Formula & Space group & Case & Theory & Remark & Result & lab value \\
\hline
rutile-type zinc fluoride & - & (1 1 0) surface, slab thickness = 10.2 Å & TPSS & - & ionization energy 8.03 eV & - \\
MoNbS$_{4}$ & Pmmn & - & PET-MAD-S 1.6 (machine-learned potential) & doubtful: it includes the strain energy of another functional's geometry & formation energy from the elements -1.11 eV/atom & - \\
MoS$_{2}$Se$_{2}$W & Cm & 2D form, 1 monolayer & LDA (VWN) & - & computed energy band gap 1.51 eV & MoS2Se2W (alloy, P63/mmc): optical gap = 1.74 eV (nanostructure, UV-Vis absorbance) \\
PtW & P4/mmm & (1 1 0) surface, slab thickness = 11.6 Å & PBEsol & doubtful: it includes the strain energy of another functional's geometry & γ$_{surf}$ 3.04 J m⁻² & - \\
TaTe$_{4}$W & P-6m2 & iodine at the tellurium position (ITe) (next to 3 W), doped with 6.25% iodine & rev-vdW-DF2 & doubtful: the cells may differ in a second way, such as a distortion that only some of them made, so their differences needn't come from the stated change & a 3.606 angstrom; c-axis lattice parameter 13.84 angstrom; average distance from the impurity site to the 3 nearest atoms 2.774 angstrom; per-atom volume change ΔV/V$_{0}$ -0.809 % & - \\
HfSn2STe2Se3 & - & sheet & PBE & doubtful & work function Φ 5.13 eV & - \\
D1a MoNi$_{4}$ & - & (1 1 0) surface, slab thickness = 4.1 Å & LDA & - & γ$_{surf}$ 3.40 J m⁻² & - \\
Ga$_4$Te$_2$SeS & P3m1 & - & PBE+D3 & - & computed largest eigenvalue gap in the neighborhood of the Fermi level 0.268 eV; computed energy gap between occupied and unoccupied states 0.268 eV & - \\
Ge$_{2}$HfO$_{16}$Si$_{2}$Sn$_{3}$ & Pmm2 & - & vdW-DF-cx & doubtful: it includes the strain energy of another functional's geometry & E$_{mix}$ (ref. Sn$_{2}$SiGeO$_{8}$ and Hf$_{2}$SiGeO$_{8}$, both Immm) 4.982 meV/atom & - \\
monoclinic gallium oxide & - & - & PBE0@PBE & - & computed energy band gap 4.42 eV & band gap = 4.6 eV (beta, monoclinic, powder, 300 K, diffuse reflectance) \\
HfTiN2 & P4/mmm & - & PBEsol & - & average DOS within approximately ±0.4 eV of the Fermi level 0.392 states/eV per atom; Voigt–Reuss–Hill shear modulus 182.7 GPa; VRH Young's modulus 453.1 GPa; Poisson's ratio (Voigt–Reuss–Hill average) 0.240; polycrystalline longitudinal sound velocity 7.301 km s⁻¹; transverse sound velocity v$_{t}$ of the polycrystalline aggregate 4.271 km s⁻¹ & - \\
MoSTe & R3m & 2D form, 5 monolayers & PET-OMat-S+D3(BJ) (machine-learned potential) & - & cleavage energy E$_{cl}$ 0.68 J m⁻² & - \\
AsIn$_{4}$P$_{3}$ & I-42m & - & PBEsol & - & computed largest eigenvalue gap in the neighborhood of the Fermi level 0.342 eV; computed energy gap between occupied and unoccupied states 0.342 eV & - \\
rock-salt tantalum carbide & Fm-3m & (0 0 1) surface, slab thickness = 4.5 Å & MS2 & - & work function Φ 3.27 eV & work function = 4.3 eV ((001) face, experiment quoted from Aizawa) \\
Fe$_{3}$Mn & C2/m & (0 1 0) surface, slab thickness = 4.8 Å & PET-OMat-S (machine-learned potential) & - & γ$_{surf}$ 2.61 J m⁻² & - \\
BiSSbTe$_{2}$ & R3m & - & PBE+D3(BJ) & - & computed energy gap between occupied and unoccupied states 0.179 eV & - \\
WReS3Se & P3m1 & - & RPBE & - & average DOS within approximately ±0.4 eV of the Fermi level 0.367 states/eV per atom & - \\
silicon nitride (Si$_{3}$N$_{4}$) & - & (0001)-cut slab, roughly 7 Å in thickness, outermost N sites occupied by Sb & GLLB-SC & - & computed lowest direct bandgap 3.022 eV & - \\
Ge$_{3}$SiSn$_{2}$ & P3m1 & - & PBEsol & - & average DOS within approximately ±0.2 eV of the Fermi level 0.040 states/eV per atom; Voigt–Reuss–Hill shear modulus 36.65 GPa; VRH Young's modulus 91.36 GPa; C11 113.9 GPa; C12 36.64 GPa; C13 28.85 GPa & - \\
Lu2AgTl & Fm-3m & Au substituting for Ag, 25% Au & r2SCAN+D4 & - & average DOS within approximately ±0.4 eV of the Fermi level 0.597 states/eV per atom & - \\
CdMgO$_{6}$Zn$_{4}$ & P3m1 & neutral zinc monovacancy (VZn) (site 1 of 4), 36-atom supercell, elemental reference states & SevenNet-0+D3(BJ) (machine-learned potential) & - & defect formation energy 5.47 eV & - \\
InGa3TeSe3 & P3m1 & Sb substituting for Se (site 2 of 3), 1 in 12 & PBE+D3(BJ) & - & substitution energy E$_{sub}$ 2.02 eV & - \\
rhodplumsite (Pb$_{2}$Rh$_{3}$S$_{2}$) & - & chlorine at the sulfur position (ClS), sublattice concentration 1/8 & PET-OMAD-S (machine-learned potential) & - & substitution energy E$_{sub}$ 0.45 eV & - \\
MnZnOS & P3m1 & (11-20) surface, 5.5 Å film & PBE & - & ionization energy 4.56 eV & - \\
Hg2SSe & P3m1 & - & PBE & doubtful & Voigt–Reuss–Hill shear modulus 13.46 GPa; VRH Young's modulus 36.80 GPa; C11 64.53 GPa; C12 40.96 GPa; C13 31.69 GPa; C33 77.26 GPa & - \\
ThWB4 & Cmmm & - & LDA & - & average DOS within approximately ±0.4 eV of the Fermi level 0.311 states/eV per atom & - \\
AuCuSn$_{2}$ & P-6m2 & - & PET-OMat-S (machine-learned potential) & - & Voigt–Reuss–Hill shear modulus 24.48 GPa; VRH Young's modulus 65.89 GPa; C11 95.07 GPa; C12 59.81 GPa; C13 51.09 GPa; C33 130.5 GPa & - \\
Si$_{4}$TiV & F222 & - & SevenNet-0 (machine-learned potential) & - & formation energy from the elements -0.53 eV/atom & - \\
GeSi & Pmma & bismuth at the germanium position (BiGe) (next to 2 Ge and 2 Si), sublattice concentration 1/16 & r²SCAN & - & computed largest eigenvalue gap in the neighborhood of the Fermi level 0.464 eV; computed energy gap between occupied and unoccupied states 0.000 eV & Si0.5Ge0.5 (alloy, amorphous): optical gap = 1.43 eV (film, hydrogenated a-Si,Ge:H, about 50 at.% Ge, magnetron sputtered, Tauc plot) \\
In2PSb & R3m & (11-20) surface, 6.6 Å film & SevenNet-l3i5 (machine-learned potential) & - & γ$_{surf}$ 0.37 J m⁻² & - \\
orthorhombic calcium bromide & - & - & PET-OMat-S (machine-learned potential) & - & atomic volume 34.4 Å³/atom & volume = 32.74 Å³/atom (diffraction) \\
Co$_{4}$MoTa & F-43m & - & PBEsol & - & average DOS within approximately ±0.4 eV of the Fermi level 1.621 states/eV per atom & - \\